Computed values

At the N12 level, Zn substituting for Pd (site 1 of 5) in MgHf3Pd12 (space group P4/mmm) (1 in 24) (remark: doubtful: it includes the strain energy of another functional's geometry) shows a substitution energy of -0.6 eV.

According to hybrid DFT (HSE06), MoW₃O₈F₈ (space group No. 44) (remark: doubtful: it includes the strain energy of another functional's geometry) has a WO₂F₂–MoO₂F₂ mixing energy (Cmcm endmembers as reference) of 3.535 meV atom⁻¹.

According to r2SCAN-L, InAl₃GaBP₆ (space group No. 8) has an average electron effective mass of 0.30 m0.

According to DFT-PBEsol, Pu₂ZnGa₃ (space group No. 166) has a near-Fermi-level density of states (DOS, window half-width ≈ 0.4 eV) of 1.632 states/eV per atom, a spin polarisation of the electronic states near the Fermi level of 74.17 %, a highest spin moment of any atom of 5.180 μ_B and a PuZn₂–PuGa₂ mixing energy (Fd3̄m endmembers as reference) of -26.92 meV atom⁻¹.

According to MACE-MPA-0 (machine-learned potential), V3C2 (space group Cmcm) has an atomic volume of 10 Å^3/atom.

According to DFT (r2SCAN), the (11-20) surface of Nb4SnC2P (space group P-6m2) (8.1 Å film) has a workfunction of 4.0 eV.

According to rVV10, Hf₃TiS₂Se₆ (space group No. 12) has a ΔH_f of -1.3 eV per atom.

At the r2SCANh level, Li2BaAsP (space group Fmm2) shows a Li₂BaAs₂–Li₂BaP₂ mixing energy (I4/mmm endmembers as reference) of 8.622 meV atom⁻¹.

At the AM05 level, CaPb₂SnTeS₃ (space group No. 6) (remark: doubtful: it includes the strain energy of another functional's geometry) shows a CaPb₂SnTe₄–CaPb₂SnS₄ mixing energy (P2/m endmembers as reference) of 23.07 meV atom⁻¹.

At the DFT (LDA) level, a (010)-oriented surface of GeO₂ (space group No. 9) (film thickness 13.4 Å) (remark: doubtful: the cells may differ in a second way, such as a distortion that only some of them made, so their differences needn't come from the stated change) shows an E_vac − E_CBM of 5.4 eV.

At the PBEsol+D3 level, a (100)-oriented surface of ordered In₀.₈Ga₀.₂As (space group No. 82) (film thickness 19.0 Å) shows an IP of 4.6 eV.

At the mTASK level, a (010)-oriented surface of Li₂Ba₂ZrS₅ (space group No. 12) (film thickness 8.0 Å) shows a calculated band gap of 3.1 eV.

According to DFT (r2SCAN), neutral H in an interstitial position (Hᵢ) in tetragonal PdO (32 atoms per supercell) has a largest atomic shift in the host crystal of 0.097 Å.

According to DFT (r2SCAN), a (100)-oriented surface of LaRhNiP₂ (space group No. 129) (film thickness 8.1 Å) has a mean distance to the closest neighbouring atom of 2.392 Å, a distance between the top and bottom atomic planes of the slab of 6.681 Å and a minimum distance between any two atoms of 2.166 Å.

According to PET-MAD-S 1.6 (machine-learned potential), a (112̄0)-oriented surface of MgHg₂ZnTe₄ (space group No. 160) (film thickness 4.5 Å) has a surface energy per unit area of 0.2 J/m2.

At the rVV10 level, Sb incorporated on the S sublattice (Sb_S) in SO₃ (space group No. 14) (with 25% antimony) shows a total magnetic moment per cell of 1 μ_B and a highest spin moment of any atom of 0.531 μ_B.

According to DFT (r2SCAN), Pd incorporated on the Pt sublattice (Pd_Pt) (site 2 of 2) in Pt₃Ni₅ (space group No. 12) (site fraction 1/9) has a near-Fermi-level density of states (DOS, window half-width ≈ 0.4 eV) of 0.965 states/eV per atom, a spin polarisation of the electronic states near the Fermi level of -58.20 %, a total magnetic moment per cell of 14.69 μ_B and a highest spin moment of any atom of 0.943 μ_B.

At the MACE-MPA-0 (machine-learned potential) level, HfZr3Nb2V2N8 (space group P1) shows a ΔH_f of -1.4 eV per atom.

At the AM05 level, a (100)-oriented surface of Y₄CSn₂ (space group No. 139) (film thickness 11.8 Å) shows a workfunction of 2.7 eV.

According to DFT (r2SCAN), BeTl₂SiTe₄ (space group No. 121) has an atomic volume of 30 Å^3/atom.

According to DFT-PBEsol, a (001)-oriented slab of TiTa₂W₈ (ca. 14 Å thick, in the ordered crystal's own setting, outermost W sites occupied by Nb) has a workfunction of 3.8 eV.

At the DFT-PBEsol level, Mg incorporated on the Li sublattice (Mg_Li) in LiCdPSe₄ (space group No. 82) (site fraction 1/5) shows a substitution energy of 0.9 eV.

According to hybrid DFT (HSE06), Ti incorporated on the Sc sublattice (Ti_Sc) (site 3 of 4) in Sc₄GaAl₂N₇ (space group No. 8) (site fraction 1/12) (remark: doubtful: it includes the strain energy of another functional's geometry) has a substitution energy of 0.9 eV.

According to BEEF-vdW, a (101̄1)-oriented surface of In (space group No. 176) (film thickness 8.2 Å) has a calculated band gap of 0.0 eV. As measured, bulk In (I4/mmm) has a band gap of 0 eV (a metal, no gap).